Within DFT (PBE), Ca2TiSiO6 (Fm-3m) (+1.5% biaxial strain in the (001) plane) is found to have a me* of 1.02 m_0. HfSiC2 (P6_3mc) (biaxial ε∥ = +0.8%, (0001) plane) was studied in DFT (PBE), where its calculated energy gap equals 1.16 eV. InGaAlP3 (Cm) was studied in GFN1-xTB (tight binding), where its elastic-constant Debye temperature TD equals 356.3 K. LuYAu2Bi4 (P4mm) was studied in DFT (PBE), where its atomic volume equals 26.3 Å³/atom. Within DFT (PBEsol), LaB6 (Pm-3m) (on the lattice of YB6) is found to have an incompressibility of 209 GPa. In the lab, unstrained LaB6 (CaB6 type, Pm-3m) shows a bulk modulus of 164 GPa. Nb2WMoSe8 (Imm2) (+1% biaxial strain in the (010) plane) was studied in GFN1-xTB (tight binding), where its atomic volume equals 18.8 Å³/atom. A sheet of CrFeBr6 was studied in DFT (PBEsol), where its total magnetic moment per atom equals 0.25 μB/atom. Within DFT-LDA, tungsten dioxide (P6_3/mmc) is found to have a calculated minimum direct energy gap of 1.595 eV. MgCdSTe (R3m) was studied in DFT (PBE) (remark: doubtful), where its static k value equals 9.7. Within DFT (PBEsol), ScLuO3 (P3m1) (uniaxial strain ∥ [1-100]: -3%) is found to have an energy relative to the unstrained structure of 1.416 meV atom⁻¹ and a uniaxial stress σ (positive in tension) of -1.863 GPa. Within WC, Sc6FeSb2 (P-62m) (biaxial ε∥ = -3%, (0001) plane) is found to have an atomic volume of 20.6 Å³/atom. Measurements on unstrained Sc6FeSb2 (P-62m) find a volume of 21.81 Å³/atom (diffraction). Within PBE0@PBE, Se (R-3) is found to have a calculated minimum direct energy gap of 2.887 eV. Measurements on Se (P3221) find a smallest direct gap of 1.95 eV (at an unstated temperature). FePtB (Ima2) was studied in DFT-LDA, where its total magnetic moment per atom equals 0.73 μB/atom. Within PET-MAD-S 1.6 (machine-learned potential), InSi2NbO8 (I-4m2) is found to have a C44 of 92.71 GPa, a VRH Poisson's ratio of 0.310, a speed of sound (longitudinal, polycrystalline) of 8.328 km s⁻¹, a S-wave velocity of the polycrystalline material of 4.370 km s⁻¹ and an elastic-constant Debye temperature TD of 661.8 K. wurtzite GaAs (P63mc) (-2.25% uniaxial strain along [11-20]) was studied in DFT-LDA (remark: without LO-TO splitting), where its highest phonon wavenumber at q = 0 (without LO–TO splitting) equals 280 cm-1. Measurements on GaAs (P63mc) find a highest zone-centre phonon of 267 cm⁻¹ (nanostructure, Raman scattering at room temperature). InGaAl2O6 (P-3m1) was studied in WC, where its me* equals 0.28 m_0. Within DFT (PBE), Zr3MnFe8 (R3m) is found to have an atomic volume of 13.9 Å³/atom. Within DFT (PBEsol), TaNb3C4 (Cmmm) (remark: doubtful: it includes the strain energy of another functional's geometry) is found to have a formation enthalpy of -0.65 eV/atom. Sc2InGaO6 (R3) (biaxial ε∥ = +1%, (0001) plane) was studied in r2SCAN+rVV10 (remark: doubtful), where its hole eff. mass (directional harmonic avg.) equals 2.331 m_0. Fe4O3F5 (Amm2) was studied in DFT (PBEsol), where its largest single-site spin moment (m_max) equals 3.734 μ_B. PbSi4C2Ge3 (R3m) was studied in DFT-LDA, where its DOS within ~0.2 eV of EF equals 0.238 states/eV per atom. HfTi2O6 (C2) was studied in revPBE, where its atomic volume equals 21.7 Å³/atom. Within PET-OMat-S (machine-learned potential), magnesium silicon nitride (P3m1) is found to have a formation enthalpy of -0.88 eV/atom. Within DFT (PBE), a 2D form of germanium monosulfide is found to have an ionization potential (IP) of 5.08 eV.